Calculated properties

* Hf3Ru3BiAs2 (P3, trigonal), +1.5% (0001) biaxial strain: GGA-PBE theoretical band gap 0.00 eV
* Ti4Ni4GeSi3 (Pm, monoclinic), at 16 gigapascals: GGA-PBEsol lattice constant a 5.953 Å, lattice constant b 3.553 Å, lattice constant c 6.836 Å, density 6.696 g/cm³, mean distance to the nearest neighbour 2.329 Å, shortest distance from Ge to its first shell of neighbours 2.286 Å
* Ba2ZrSnO6 (P4/mmm, tetragonal): WC (remark: doubtful: it includes the strain energy of another functional's geometry) formation energy -2.91 eV/atom
* Al2PAs (P-4m2, tetragonal): rSCAN theoretical band gap 1.56 eV
* cinnabar (HgS), -0.75% (10-10) biaxial strain: PBEsol+D3(BJ) (remark: doubtful) mean electron effective mass 0.33 m_e; vs measured: unstrained HgS (sphalerite, F-43m): electron mass 0.045 m_e
* Sb2AlP3 (P-3m1, trigonal): LDA lowest optical phonon at the zone centre (negative if imaginary) -29.78 cm⁻¹
* MgZr2TiBi2 (Immm), +1% biaxial strain in the (001) plane: GGA-PBE volume 23.4 Å³/atom
* cubic perovskite RbPbCl3, at 2 gigapascals: vdW-DF2 hole mass (harmonic mean over directions) 0.172 m_e
* MnFe6Pt2Ni (P4mm, tetragonal): PET-OMat-S (machine-learned potential) (remark: without LO-TO splitting) highest zone-center phonon frequency 269 cm-1
* Sc2AlGaN4 (Cm, monoclinic): B3LYP theoretical band gap 2.63 eV
* SnSiSSe3, two-dimensional crystal, biaxial strain ε∥ = +2.4%: r²SCAN mean distance to the nearest neighbour 2.508 Å, height between the outermost atoms 3.018 Å, shortest distance from Sn to its first shell of neighbours 2.619 Å, longest distance from Sn to its first shell of neighbours 2.716 Å
* Pb6SSe2Te3 (P3m1, trigonal): GLLB-SC hole mass (harmonic mean over directions) 0.619 m_e
* BaSi (Cmcm, orthorhombic): GGA-PBEsol (remark: doubtful) mean Fermi velocity 2.893 10⁵ m/s
* NbMo3S7Se (Pm, monoclinic): GFN1-xTB (tight binding) (remark: doubtful: it relaxed to a cell whose proportions differ from the given one's by over 8%) density of states within about 0.4 eV of the Fermi level 0.400 states/eV per atom, shear modulus (Hill average) 20.28 GPa, Young's modulus (Hill average) 53.78 GPa, Poisson's ratio (Hill average) 0.326
* TiMo3C4 (C2/m, monoclinic), +1% (001) biaxial strain: GGA-PBEsol volume 10.2 Å³/atom
* PbTi2SnO6 (P4/mmm, tetragonal): GGA-PBE theoretical smallest direct gap 1.032 eV
* RbVMnO6 (Imma, orthorhombic): PET-OMat-S (machine-learned potential) volume 13.8 Å³/atom
* HfZrO4 (Pc, monoclinic), under uniaxial strain of -0.8% in the [001] direction: GLLB-SC theoretical smallest direct gap 7.370 eV
* orthorhombic CsPbBr3 (Pnma), +2% uniaxial strain along [100]: GGA-PBE hole mass (harmonic mean over directions) 1.592 m_e; vs measured: unstrained CsPbBr3 (Pnma): hole mass 0.24 m_e (single crystal, angle-resolved photoelectron spectroscopy)
* luzonite-type In3GaAs4 (P-43m, cubic): PBE+D3 volume 27.7 Å³/atom
* Si2CGe (Cm, monoclinic), ε_biax = +2% in the (001) plane, all other strains zero: GGA-PBEsol density of states within about 0.4 eV of the Fermi level 0.116 states/eV per atom, mean in-plane stress, positive in tension 5.214 GPa
* Nb2O5 (Pmmn), +2.4% biaxial strain in the (001) plane: GGA-PBE longest distance from O to its first shell of neighbours 2.274 Å, strain normal to the (001) plane -1.239 %
* fluorite-type CrO2 (Fm-3m): PW91 largest spin moment on one atom 2.110 μB
* GaInAsN (R3m, rhombohedral): PET-MAD-S 1.6 (machine-learned potential) (remark: without LO-TO splitting) highest zone-center phonon frequency 508 cm-1
* L12 PdCu3 (Pm-3m), +2% biaxial strain in the (001) plane, other dimensions held: GGA-PBEsol mean distance to the nearest neighbour 2.611 Å, shortest distance from Pd to its first shell of neighbours 2.611 Å, longest distance from Pd to its first shell of neighbours 2.637 Å
* LiGaO2 (P4/mmm), +1.6% uniaxial strain along [001], other dimensions held: LDA hole mass (harmonic mean over directions) 1.134 m_e, energy relative to the unstrained cell 3.445 meV/atom, uniaxial stress, positive in tension 8.789 GPa
* Co3Ni2Si10 (Immm), +2.4% uniaxial strain along [100]: GFN1-xTB (tight binding) energy relative to the unstrained cell 2.590 meV/atom, uniaxial stress, positive in tension 2.378 GPa
* PdAuSn8 (C222, orthorhombic), +1.5% (001) biaxial strain: GGA-PBEsol longest distance from Sn to its first shell of neighbours 3.086 Å, strain normal to the (001) plane -1.528 %
* scheelite-type KTcO4 (I41/a): HSE theoretical band gap 4.74 eV
* BeCl2 (P-3m1, trigonal): LDA formation energy -1.43 eV/atom; vs measured: BeCl2 (phase not stated): formation enthalpy -512 kJ/mol (standard enthalpy, from Born-Haber cycle data)
* Zn2SSe (R3m), +2.25% uniaxial strain along [1-100]: LDA theoretical smallest direct gap 1.049 eV
* AlGaPAs (Fmm2): GGA-PBE (remark: doubtful: it includes the strain energy of another functional's geometry) formation energy -0.45 eV/atom